When orthorhombic CoCuPd (Imm2) is calculated with WC, the density of electronic states g(E) within roughly 0.2 eV on either side of the Fermi level is 1.191 states/eV per atom, the mean Fermi velocity ⟨vF⟩ is 2.431 10⁵ m/s, the spin polarization near the Fermi level is -75.90 % and the largest on-site spin moment is 1.834 μ_B.
When rhombohedral F6NaRh (R-3) is calculated with DFT-PBEsol, the density of electronic states g(E) within roughly 0.2 eV on either side of the Fermi level is 0.918 states/eV per atom, the spin polarization near the Fermi level is -100 % and the largest on-site spin moment is 1.033 μ_B.
When trigonal CGe6Si (P3m1) is calculated with DFT-PBEsol, the density of electronic states g(E) within roughly 0.2 eV on either side of the Fermi level is 0.099 states/eV per atom.
We ran DFT (LDA) on W2C (P-31m) and found that its density of electronic states g(E) within roughly 0.2 eV on either side of the Fermi level is 0.549 states/eV per atom.
We ran DFT-r2SCAN on cubic AlSc2Zn (Fm-3m) and found that its density of electronic states g(E) within roughly 0.2 eV on either side of the Fermi level is 0.570 states/eV per atom, its mean Fermi velocity ⟨vF⟩ is 3.800 10⁵ m/s, its free-carrier plasma energy averaged over all directions is 3.582 eV and its directionally averaged resistivity–mean free path product is 16.29 10⁻¹⁶ Ω m².
We ran r2SCAN+SOC on rhombohedral AsBiLu2 (R-3m) ((0001) in-plane biaxial strain of +2.4%, no out-of-plane cell relaxation) and found that its density of electronic states g(E) within roughly 0.2 eV on either side of the Fermi level is 0.142 states/eV per atom, its total energy per atom referenced to zero strain is 14.83 meV atom⁻¹ and its average in-plane stress (σxx + σyy)/2 (tensile > 0) is 3.645 GPa.
We ran DFT-PBEsol on tetragonal ordered Ge0.8Si0.2 (I4/mmm) and found that its density of electronic states g(E) within roughly 0.2 eV on either side of the Fermi level is 0.387 states/eV per atom, its free-carrier plasma energy averaged over all directions is 8.888 eV, its in-plane Drude plasma frequency is 8.339 eV, its ħω_p,c is 9.894 eV, its directionally averaged resistivity–mean free path product is 7.676 10⁻¹⁶ Ω m² and its basal-plane ρλ is 8.418 10⁻¹⁶ Ω m².
We ran BEEF-vdW on WMoPtAl (F-43m) and found that its density of electronic states g(E) within roughly 0.2 eV on either side of the Fermi level is 0.795 states/eV per atom and its mean Fermi velocity ⟨vF⟩ is 3.314 10⁵ m/s.
When Si2CGe (P3m1) (+1.6% biaxial strain in the (0001) plane) is calculated with HSEsol+SOC, the density of electronic states g(E) within roughly 0.2 eV on either side of the Fermi level is 0.124 states/eV per atom.
We ran DFT-r2SCAN on rhombohedral CaPd2Sn (R-3m) and found that its density of electronic states g(E) within roughly 0.2 eV on either side of the Fermi level is 0.476 states/eV per atom and its mean Fermi velocity ⟨vF⟩ is 7.441 10⁵ m/s.
When MgScCu2 (P63/mmc) is calculated with AM05+SOC, the density of electronic states g(E) within roughly 0.2 eV on either side of the Fermi level is 0.771 states/eV per atom.
When FeB-type MnB (Pnma) is calculated with DFT-r2SCAN, the density of electronic states g(E) within roughly 0.2 eV on either side of the Fermi level is 0.213 states/eV per atom, the spin polarization near the Fermi level is -21.42 % and the largest on-site spin moment is 2.226 μ_B.
We ran DFT (LDA) on CuZn2Al (Pmmn) and found that its density of electronic states g(E) within roughly 0.2 eV on either side of the Fermi level is 0.208 states/eV per atom.
When hexagonal NiSn (P6/mmm) is calculated with HSE03, the density of electronic states g(E) within roughly 0.2 eV on either side of the Fermi level is 0.510 states/eV per atom.
When trigonal HfNZr (P3m1) is calculated with MS2, the density of electronic states g(E) within roughly 0.2 eV on either side of the Fermi level is 0.876 states/eV per atom and the mean Fermi velocity ⟨vF⟩ is 2.806 10⁵ m/s.
We ran DFT-r2SCAN on orthorhombic Mo3V2Zr (Cmmm) and found that its density of electronic states g(E) within roughly 0.2 eV on either side of the Fermi level is 0.963 states/eV per atom, its free-carrier plasma energy averaged over all directions is 6.731 eV and its directionally averaged resistivity–mean free path product is 6.372 10⁻¹⁶ Ω m².
We ran DFT-PBEsol on tetragonal Bi2O2Te (I4/mmm) and found that its density of electronic states g(E) within roughly 0.2 eV on either side of the Fermi level is 0.058 states/eV per atom.
We ran SCAN on AgCu (Pmma) and found that its density of electronic states g(E) within roughly 0.2 eV on either side of the Fermi level is 0.304 states/eV per atom and its mean Fermi velocity ⟨vF⟩ is 10.57 10⁵ m/s.
When monoclinic Au3Pt (C2/m) ((001) biaxial strain, ε = -2.4%) is calculated with HISS+SOC, the density of electronic states g(E) within roughly 0.2 eV on either side of the Fermi level is 0.316 states/eV per atom, the mean Fermi velocity ⟨vF⟩ is 9.290 10⁵ m/s, the total energy per atom referenced to zero strain is 4.437 meV atom⁻¹ and the average in-plane stress (σxx + σyy)/2 (tensile > 0) is -1.710 GPa.
We ran r2SCAN+rVV10 on Sr2RuGa (R3m) (+1.5% biaxial strain in the (0001) plane) and found that its density of electronic states g(E) within roughly 0.2 eV on either side of the Fermi level is 0.807 states/eV per atom, its mean Fermi velocity ⟨vF⟩ is 3.791 10⁵ m/s, its total energy per atom referenced to zero strain is 5.008 meV atom⁻¹ and its average in-plane stress (σxx + σyy)/2 (tensile > 0) is 1.603 GPa.
We ran optB88-vdW on orthorhombic CGeSi (Imm2) (-1.5% axial strain in the [100] direction) and found that its density of electronic states g(E) within roughly 0.2 eV on either side of the Fermi level is 0.061 states/eV per atom, its total energy per atom referenced to zero strain is 2.646 meV atom⁻¹ and its longitudinal stress in uniaxial tension (+) or compression (−) is -3.692 GPa.
We ran DFT-HSE06 on Ag2BC2 (I4/mmm) and found that its density of electronic states g(E) within roughly 0.2 eV on either side of the Fermi level is 0.300 states/eV per atom, its isotropic shear modulus μ (Hill approximation) is 20.65 GPa, its isotropic Young's modulus in the Voigt–Reuss–Hill (VRH) scheme is 55.35 GPa, its C11 is 180.2 GPa, its C12 is 122.2 GPa and its C13 is 17.97 GPa.
When hexagonal AgAs2AuBa2 (P-6m2) is calculated with DFT-r2SCAN, the density of electronic states g(E) within roughly 0.2 eV on either side of the Fermi level is 0.022 states/eV per atom.
We ran optB88-vdW on rocksalt AlP and found that its density of electronic states g(E) within roughly 0.2 eV on either side of the Fermi level is 0.352 states/eV per atom and its mean Fermi velocity ⟨vF⟩ is 6.184 10⁵ m/s.
When hexagonal GeN2PTi4 (P-6m2) is calculated with r2SCAN-L, the density of electronic states g(E) within roughly 0.2 eV on either side of the Fermi level is 0.467 states/eV per atom.
When TaMoPt2 (Pmmm) is calculated with DFT-HSE06, the density of electronic states g(E) within roughly 0.2 eV on either side of the Fermi level is 0.521 states/eV per atom and the mean Fermi velocity ⟨vF⟩ is 4.443 10⁵ m/s.
We ran DFT (LDA) on tetragonal NbRh2W5 (P-4m2) and found that its density of electronic states g(E) within roughly 0.2 eV on either side of the Fermi level is 1.211 states/eV per atom.
When tetragonal AlIn2Mg (I-4m2) is calculated with DFT (LDA), the density of electronic states g(E) within roughly 0.2 eV on either side of the Fermi level is 0.393 states/eV per atom and the mean Fermi velocity ⟨vF⟩ is 12.63 10⁵ m/s.
As measured, unstrained Nb (Im-3m) has a plasma energy of 7.91 eV (from infrared Drude fit, optical), a plasma energy of 7.21 eV (from infrared Drude fit, optical) and a product of resistivity and mean free path of 3.7 10⁻¹⁶ Ω m² (the empirical constant of Goodman and Kuhn). We ran DFT-PBEsol on body-centered cubic Nb ((001) biaxial strain, ε = +2%) and found that its density of electronic states g(E) within roughly 0.2 eV on either side of the Fermi level is 1.536 states/eV per atom, its mean Fermi velocity ⟨vF⟩ is 5.451 10⁵ m/s, its free-carrier plasma energy averaged over all directions is 9.213 eV, its in-plane Drude plasma frequency is 9.073 eV, its ħω_p,c is 9.487 eV and its directionally averaged resistivity–mean free path product is 3.903 10⁻¹⁶ Ω m².
When trigonal AgAl2Au2La (P-3m1) is calculated with DFT-PBEsol, the density of electronic states g(E) within roughly 0.2 eV on either side of the Fermi level is 0.510 states/eV per atom, the isotropic shear modulus μ (Hill approximation) is 42.05 GPa, the isotropic Young's modulus in the Voigt–Reuss–Hill (VRH) scheme is 110.6 GPa, the C11 is 179.4 GPa, the C12 is 85.52 GPa and the C13 is 67.29 GPa.
We ran DFT-PBEsol on tetragonal B2C2Lu (I4/mcm) and found that its density of electronic states g(E) within roughly 0.2 eV on either side of the Fermi level is 0.163 states/eV per atom, its isotropic shear modulus μ (Hill approximation) is 119.4 GPa, its isotropic Young's modulus in the Voigt–Reuss–Hill (VRH) scheme is 296.4 GPa, its C11 is 540.8 GPa, its C12 is 260.1 GPa and its C13 is 34.44 GPa.
When hexagonal ScSe (P-6m2) is calculated with DFT-r2SCAN, the density of electronic states g(E) within roughly 0.2 eV on either side of the Fermi level is 1.381 states/eV per atom, the mean Fermi velocity ⟨vF⟩ is 2.289 10⁵ m/s, the free-carrier plasma energy averaged over all directions is 3.692 eV, the in-plane Drude plasma frequency is 3.834 eV, the ħω_p,c is 3.391 eV and the directionally averaged resistivity–mean free path product is 10.54 10⁻¹⁶ Ω m².